{"compound": "AgPS3", "space_group": "C2/m", "system": "neutral P_i defect, supercell of 30 atoms", "method": "DFT-PBEsol", "calculated largest energy gap near the Fermi level [eV]": 0.810, "calculated energy gap between occupied and unoccupied states [eV]": 0.120}
{"compound": "CaSnSiO5", "space_group": "C2/c", "method": "RPBE", "calculated largest energy gap near the Fermi level [eV]": 3.626, "calculated energy gap between occupied and unoccupied states [eV]": 3.626}
{"compound": "magnesium zinc oxide (Mg3ZnO4)", "space_group": "Pm-3m", "system": "neutral V_O defect (next to 4 Mg and 2 Zn), supercell of 32 atoms", "method": "hybrid DFT (HSE06)", "calculated largest energy gap near the Fermi level [eV]": 3.147, "calculated energy gap between occupied and unoccupied states [eV]": 3.147}
{"compound": "Sn4SSe7", "space_group": "Pm", "system": "neutral S_Sn defect (site 3 of 4), supercell of 24 atoms", "method": "PBE+D3(BJ)", "calculated largest energy gap near the Fermi level [eV]": 0.529, "calculated energy gap between occupied and unoccupied states [eV]": 0.529}
{"compound": "rhombohedral KNbO3", "space_group": "R3m", "system": "Ru substituting for Nb, 1 in 7", "method": "HSE06@PBE", "calculated largest energy gap near the Fermi level [eV]": 2.440, "calculated energy gap between occupied and unoccupied states [eV]": 2.440, "total magnetic moment per cell [Bohr magnetons]": 3, "highest spin moment of any atom [Bohr magnetons]": 1.755}
{"compound": "Ta3VO10", "space_group": "Pm", "method": "DFT-PBE", "calculated largest energy gap near the Fermi level [eV]": 1.407, "calculated energy gap between occupied and unoccupied states [eV]": 1.407}
{"compound": "SiGe", "space_group": "Pmma", "system": "neutral Si_Ge defect, supercell of 32 atoms", "method": "AM05", "calculated largest energy gap near the Fermi level [eV]": 0.381, "calculated energy gap between occupied and unoccupied states [eV]": 0.381, "experiment": "Si0.5Ge0.5 (alloy, amorphous): optical gap 1.43 eV (film, hydrogenated a-Si,Ge:H, about 50 at.% Ge, magnetron sputtered, Tauc plot)"}
{"compound": "Sr2PbO4-type cadmium stannate", "system": "Zn_Cd defect, sublattice concentration 1/8", "method": "DFT-PBEsol", "calculated largest energy gap near the Fermi level [eV]": 0.449, "calculated energy gap between occupied and unoccupied states [eV]": 0.449}
{"compound": "cubic barium stannate", "system": "neutral V_Sn defect, supercell of 40 atoms", "method": "revPBE+D3(BJ)", "remark": "doubtful: the moment doesn't fit the electron count, so bands are partly filled on this k-mesh", "calculated largest energy gap near the Fermi level [eV]": 1.472, "calculated energy gap between occupied and unoccupied states [eV]": 0.000, "experiment": "undoped BaSnO3 (Pm-3m): band gap 3.0 eV"}
{"compound": "LiAsSe2", "space_group": "C2/m", "system": "P_As defect, sublattice concentration 1/8", "method": "DFT (r2SCAN)", "calculated largest energy gap near the Fermi level [eV]": 0.481, "calculated energy gap between occupied and unoccupied states [eV]": 0.481, "experiment": "undoped LiAsSe2 (Cc): band gap 1.11 eV (powder)"}
{"compound": "W4Se7Te", "space_group": "P3m1", "system": "P_Se defect (site 7 of 7), sublattice concentration 1/21", "method": "hybrid DFT (HSE06)", "remark": "doubtful: the moment doesn't fit the electron count, so bands are partly filled on this k-mesh", "calculated largest energy gap near the Fermi level [eV]": 0.231, "calculated energy gap between occupied and unoccupied states [eV]": 0.000, "total magnetic moment per cell [Bohr magnetons]": 0.778, "highest spin moment of any atom [Bohr magnetons]": 0.150}
{"compound": "cubic antiperovskite trisodium oxybromide", "system": "Te_Br defect, sublattice concentration 1/8", "method": "hybrid DFT (HSE06)", "calculated largest energy gap near the Fermi level [eV]": 2.599, "calculated energy gap between occupied and unoccupied states [eV]": 0.369, "total magnetic moment per cell [Bohr magnetons]": 1, "highest spin moment of any atom [Bohr magnetons]": 0.250}
{"compound": "GaAl2As3", "space_group": "P3m1", "system": "neutral H interstitial, 24-atom cell", "method": "SCAN", "calculated largest energy gap near the Fermi level [eV]": 1.430, "calculated energy gap between occupied and unoccupied states [eV]": 0.000}
{"compound": "alpha-lithium aluminum oxide", "method": "DFT-PBE", "calculated largest energy gap near the Fermi level [eV]": 6.177, "calculated energy gap between occupied and unoccupied states [eV]": 6.177}
{"compound": "calcium strontium fluoride (CaSrF4)", "space_group": "R-3m", "system": "La_Ca defect, sublattice concentration 1/4", "method": "DFT-PBEsol", "calculated largest energy gap near the Fermi level [eV]": 6.556, "calculated energy gap between occupied and unoccupied states [eV]": 0.000}
{"compound": "Zn2GeO4", "space_group": "I-42d", "method": "DFT-PBE", "calculated largest energy gap near the Fermi level [eV]": 2.034, "calculated energy gap between occupied and unoccupied states [eV]": 2.034, "experiment": "Zn2GeO4 (R-3): band gap 4.68 eV"}
{"compound": "BiSbSe3", "system": "Zr_Bi defect in a sheet, sublattice concentration 1/7", "method": "DFT-PBE", "calculated largest energy gap near the Fermi level [eV]": 0.795, "calculated energy gap between occupied and unoccupied states [eV]": 0.000}
{"compound": "cubic perovskite rubidium calcium fluoride", "system": "neutral V_Rb defect, supercell of 40 atoms", "method": "hybrid DFT (HSE06)", "calculated largest energy gap near the Fermi level [eV]": 8.263, "total magnetic moment per cell [Bohr magnetons]": 1, "experiment": "undoped RbCaF3 (Pm-3m): band gap 10.9 eV"}
{"compound": "elpasolite cesium sodium yttrium fluoride", "space_group": "Fm-3m", "method": "HSE06@PBE", "calculated largest energy gap near the Fermi level [eV]": 9.410, "calculated energy gap between occupied and unoccupied states [eV]": 9.410}
{"compound": "tantala", "space_group": "Cmmm", "system": "neutral V_O defect (site 3 of 3), supercell of 28 atoms", "method": "vdW-DF-cx", "calculated largest energy gap near the Fermi level [eV]": 1.031, "calculated energy gap between occupied and unoccupied states [eV]": 1.031, "experiment": "Ta2O5 (phase not stated): band gap 4.0 eV (n-type)"}
{"compound": "HfC", "space_group": "P63mc", "system": "N substituting for C (site 1 of 2), 6.25% N", "method": "DFT-PBEsol", "calculated largest energy gap near the Fermi level [eV]": 0.714, "calculated energy gap between occupied and unoccupied states [eV]": 0.000}
{"compound": "Al2CS", "space_group": "R3m", "system": "As substituting for S, 14.3% As", "method": "PW91", "calculated largest energy gap near the Fermi level [eV]": 1.104, "calculated energy gap between occupied and unoccupied states [eV]": 0.000}
{"compound": "NiS2O8", "space_group": "R3", "method": "DFT-PBEsol", "calculated largest energy gap near the Fermi level [eV]": 0.367, "calculated energy gap between occupied and unoccupied states [eV]": 0.367}
{"compound": "YSi2TaO8", "space_group": "I-4m2", "system": "neutral V_Si defect (site 1 of 2), supercell of 36 atoms", "method": "DFT (r2SCAN)", "calculated largest energy gap near the Fermi level [eV]": 2.439, "calculated energy gap between occupied and unoccupied states [eV]": 2.439}